Simulation summary

B1WC predicts that VRhSn (space group F-43m) (on the lattice of TaRhSn) has a calculated direct gap Eg,dir of 1.676 eV.

DFT (LDA) predicts that KInC2O6 (space group R-3, #148) (+1.6% biaxial strain in the (0001) plane) has a strain energy of 2.103 meV per atom and an average in-plane stress (tensile positive) of 1.800 GPa.

DFT-PBEsol predicts that Ni5Pd (space group R32, #155) has a S-wave velocity of the polycrystalline material of 2.780 km/s and a θD from the mean sound velocity of 415.5 K.

DFT (r2SCAN) gives corundum V2O3 (space group R-3c) (-1% biaxial strain in the (10-10) plane) (remark: doubtful; without LO-TO splitting) a maximum zone-center phonon frequency (no LO-TO splitting) of 569 cm-1.

DFT-PBEsol predicts that BeInAlSe4 (space group I-4, #82) has a lowest Γ-point phonon frequency excluding acoustic modes (imaginary reported as negative) of 75.85 cm-1, a ⟨ε∞⟩ of 7.130, a polarization-averaged long-wavelength refractive index of 2.670 and a birefringence (ne − no) of -0.034.

rev-vdW-DF2 predicts that AsTeCl (space group P63mc) has a lowest Γ-point phonon frequency excluding acoustic modes (imaginary reported as negative) of 24.74 cm-1 and a κL along the c axis at 300 K of 0.976 W/m·K.

DFT (LDA) predicts that Ba2RuSnO6 (space group P4/mmm, #123) has a ΔEf of -2.41 eV per atom.

DFT (r2SCAN) predicts that Mg3AlGaS6 (space group R3m) has a mean atomic volume of 21.0 Å3/atom.

HSEsol predicts that Cu2GeS3 (space group Imm2, #44) (-2.25% uniaxial strain along [010]) has a lowest Γ-point phonon frequency excluding acoustic modes (imaginary reported as negative) of 70.13 cm-1.

DFT-PBEsol predicts that BaPb2F6 (space group Immm, #71) has an isotropic shear modulus μ (Hill approximation) of 23.81 GPa, a modulus of elasticity (Hill average) of 64.23 GPa, a Hill-averaged Poisson ratio of 0.349, a longitudinal wave speed cL in a polycrystal of 3.856 km/s and a S-wave velocity of the polycrystalline material of 1.857 km/s.

PET-OMat-S (machine-learned potential) predicts that zinc blende HgSe (space group F-43m, #216) (+1% biaxial strain in the (110) plane) (remark: without LO-TO splitting) has a maximum zone-center phonon frequency (no LO-TO splitting) of 111 cm-1. Measurements on unstrained HgSe (F-43m) find a highest zone-centre phonon of 133 cm⁻¹ (90 K, Raman scattering).

MACE-MPA-0 (machine-learned potential) gives Zr6ZnAg (space group Pm-3) a mean atomic volume of 20.6 Å3/atom.

DFT (r2SCAN) predicts that MoCuAl (space group P4/nmm, #129) has a lattice parameter along the a axis of 3.139 Å, a unit-cell edge length c of 8.542 Å, a D_calc of 7.359 g/cm^3, a mean nearest-neighbor separation of 2.573 Å and a mean interatomic distance between molybdenum and its 14 nearest neighbouring atoms of 2.844 Å.

PET-OMAD-S (machine-learned potential) predicts that LaAuGa2 (space group R-3m) (remark: without LO-TO splitting) has a maximum zone-center phonon frequency (no LO-TO splitting) of 177 cm-1.

optB88-vdW gives Bi2Sn2O7 (space group C2/m, #12) (at 12 GPa) a calculated energy band gap of 1.55 eV. Experiment gives Bi2Sn2O7 (phase not stated) at ambient pressure an optical gap of 2.75 eV (Tauc plot, hydrothermal powder, UV-vis diffuse reflectance).

hybrid DFT (HSE06) gives CsRb2Ir3Se6 (space group Cm, #8) (on the lattice of CsRb2Ir3S6) (remark: without LO-TO splitting) a maximum zone-center phonon frequency (no LO-TO splitting) of 266 cm-1.

BEEF-vdW gives MgBiO3 (space group R-3, #148) (+2% biaxial strain in the (10-10) plane) a calculated energy band gap of 0.49 eV.

SCAN predicts that Ir7Zn (space group Fm-3m, #225) has a calculated energy band gap of 0.00 eV.

HISS+SOC predicts that CaPbSeO6 (space group P312, #149) (remark: doubtful) has a reciprocal of the direction-averaged inverse hole effective mass of 5.316 m_e.

hybrid DFT (HSE06) predicts that BaBe2N2 (space group I4/mcm, #140) has a calculated direct gap Eg,dir of 2.386 eV.

DFT-PBEsol predicts that PtNiGeSi (space group Pmn21, #31) has a ΔEf of -0.54 eV per atom.

DFT-PBEsol gives Pd2InAl2 (space group C2/m, #12) a mean atomic volume of 17.2 Å3/atom.

DFT (r2SCAN) gives Ca2Ag2SeTeF2 (space group P4mm, #99) a mean atomic volume of 19.6 Å3/atom.

DFT-PBEsol gives RbNaZnS2 (space group C2/c, #15) (on the lattice of CsNaZnS2) (remark: without LO-TO splitting) a maximum zone-center phonon frequency (no LO-TO splitting) of 317 cm-1.